DFT results

When NiOBr (space group Pmmn) is calculated with r²SCAN+rVV10, the compression modulus is 51 GPa.
When rhombohedral Co₅Al₂ (space group R-3m, no. 166) is calculated with SevenNet-0 (machine-learned potential), the compression modulus is 218 GPa.
When orthorhombic AuGe₄ (space group Ccce, no. 68) (+1.2% equibiaxial strain in (010)) is calculated with GGA-PBEsol, the theoretical energy gap is 0.00 eV.
When orthorhombic Ta₂Pd₂GeSi (space group Pmc2₁, no. 26) is calculated with GGA-PBEsol, the average DOS within approximately ±0.4 eV of the Fermi level is 0.525 states/eV per atom, the VRH shear modulus G is 77.71 GPa, the aggregate Young's modulus Y (VRH) is 207.8 GPa, the Poisson's ratio (Voigt–Reuss–Hill average) is 0.337, the isotropic aggregate VP is 5.057 km s⁻¹ and the isotropic aggregate VS is 2.507 km s⁻¹.
We ran r2SCAN meta-GGA on orthorhombic Y₂Pt₁₀In₃Ga (space group Amm2, no. 38) and found that its mass density is 15.41 g/cm³, its mean nearest-neighbour distance is 2.776 angstrom, its a-axis lattice constant is 5.898 angstrom, its lattice parameter b is 5.903 angstrom, its c-axis length is 15.74 angstrom and its mean distance d_avg of the 12 nearest atoms from the In site is 2.853 angstrom.
When monoclinic Ta₃WB₄ (space group Pm, no. 6) is calculated with GGA-PBEsol, the atomic volume is 10.9 Å³ per atom.
When orthorhombic FrTlMnF₅ (space group Pmmm, no. 47) is calculated with GGA-PBEsol, the compression modulus is 25 GPa.
When copper molybdate-III (-2% equibiaxial strain in (001)) is calculated with r2SCAN meta-GGA, the atomic volume is 10.9 Å³ per atom. When unstrained CuMoO4 (P-1) is measured, the volume is 11.13 Å³/atom (diffraction).
When monoclinic C₁₂H₃₀I₄N₂ (space group C2/m, no. 12) (at 3 gigapascals) is calculated with WC, the CBM effective mass is 1.23 m0.
When tetragonal O (oxygen) (space group P4₂/mnm, no. 136) is calculated with rVV10, the hole conductivity effective mass (directional harmonic mean) is 6.305 m0 and the largest atomic spin magnetic moment is 0.810 μ_B.
When C6H14O5 (space group C2) (at 6 GPa) is calculated with HSE06+D3(BJ) (remark: without LO-TO splitting), the highest optical phonon frequency at Γ is 3382 cm-1.
When rhombohedral GeSbTe₃ (space group R3m, no. 160) is calculated with r²SCAN+rVV10, the atomic volume is 30.3 Å³ per atom.